DFT results

## MgGeAs2 (I-42d), at 2 GPa
r2SCAN meta-GGA results
calculated smallest direct gap: 1.383 eV

## CaPdCl6 (R-3m)
M05-2X results
remark: doubtful: the run may have ended in a false, metastable or unconverged electronic or spin state
calculated smallest direct gap: 4.531 eV

## MoNiCuAl (P4mm), -2% equibiaxial strain in (100)
DFT (PBEsol) results
lattice constant c: 6.741 Å
density: 8.210 g/cm³
mean distance to the nearest neighbour: 2.494 Å
shortest distance from Al to its first shell of neighbours: 2.427 Å
longest distance from Al to its first shell of neighbours: 2.772 Å
strain normal to the (100) plane: 2.378 %

## Rh (R-3m), pressurized to 4.5 GPa
DFT (PBEsol) results
density of states within about 0.2 eV of the Fermi level: 1.450 states/eV per atom
mean Fermi velocity: 4.186 10⁵ m/s

## PbHgTe2 (C2/m), -1.6% equibiaxial strain in (010)
r2SCAN meta-GGA results
density of states within about 0.4 eV of the Fermi level: 0.302 states/eV per atom
energy relative to the unstrained cell: 2.957 meV/atom
mean in-plane stress, positive in tension: -0.881 GPa

## double perovskite Cs2NaInBr6
BEEF-vdW results
Poisson's ratio (Hill average): 0.256
longitudinal speed of sound in a polycrystal: 2.652 km/s
transverse speed of sound in a polycrystal: 1.518 km/s
elastic Debye temperature: 149.9 K

## Mn2Fe3Pt2Ni3 (P4/mmm)
DFT (PBEsol) results
remark: not the ground state
lowest optical phonon at the zone centre (negative if imaginary): 52.04 cm⁻¹

## ZrSn2S4Se2 (C2/m)
TASK results
calculated band gap: 1.09 eV

## BaCrO4 (I41/a), -0.5% uniaxial strain along [100]
r2SCAN meta-GGA results
mean electron mass: 3.50 m_e

## MgGa2SSe3 (P1)
DFT (PBEsol) results
energy of formation: -0.80 eV/atom

## ordered CoAsTe0.75Se0.25 (R3)
HSE06 hybrid DFT results
density: 8.049 g/cm³
mean distance to the nearest neighbour: 2.425 Å
lattice constant a: 8.338 Å
lattice constant c: 10.25 Å
mean distance from the Co site to its 6 nearest neighbours: 2.450 Å

## Zr4O4TeS3 (I4mm)
DFT-LDA results
mean electron mass: 0.39 m_e

## FeCdGa5 (Ama2)
DFT-LDA results
density of states within about 0.4 eV of the Fermi level: 0.433 states/eV per atom

## HfTiN (P4/nmm)
HSE06 hybrid DFT results
remark: without LO-TO splitting
top optical phonon: 527 cm-1

## La2FeHgO6 (R-3), R-3 site ordering, fraction of unlike pairs = 57%
SOGGA11 results
remark: doubtful
density of states within about 0.4 eV of the Fermi level: 0.405 states/eV per atom
spin polarisation near the Fermi level: -91.63 %
largest spin moment on one atom: 1.726 μB

## CuCN2 (R-3m), -4.5% strain applied along the [0001] axis
TM results
density of states within about 0.2 eV of the Fermi level: 0.462 states/eV per atom
mean Fermi velocity: 4.070 10⁵ m/s
energy relative to the unstrained cell: 17.80 meV/atom
uniaxial stress, positive in tension: -12.20 GPa

## CrTi2NbN4 (C2/m)
DFT (PBEsol) results
energy of formation: -1.40 eV/atom

## MnCo2In (Fm-3m)
HSE06 hybrid DFT results
density of states within about 0.2 eV of the Fermi level: 0.244 states/eV per atom
spin polarisation near the Fermi level: -1.26 %
largest spin moment on one atom: 4.176 μB

## K4WO5 (I4), +1% biaxial strain in the (110) plane
PBEsol+D3(BJ)-ATM results
volume: 16.8 Å³/atom

## RbTiPO5 (Pna21)
PET-MAD-S 1.6+D3(BJ) (machine-learned potential) results
volume: 13.8 Å³/atom
measured: volume = 14.00 Å³/atom (diffraction)

## NbCu3 (Fm-3m)
RPA@r2SCAN results
energy of formation: 0.09 eV/atom

## ordered Sc0.5In0.25Ga0.25N (Pm)
WC results
calculated band gap: 1.56 eV

## C22H8S6 (P-1)
GW (G₀W₀@PBE) results
calculated band gap: 1.98 eV

## Au8In2SnPbSb4 (Cmmm), sheared by +1.5% between the [100] and [010] axes
HSE06 hybrid DFT results
density of states within about 0.4 eV of the Fermi level: 0.379 states/eV per atom
energy relative to the unstrained cell: -0.053 meV/atom
shear stress: -0.052 GPa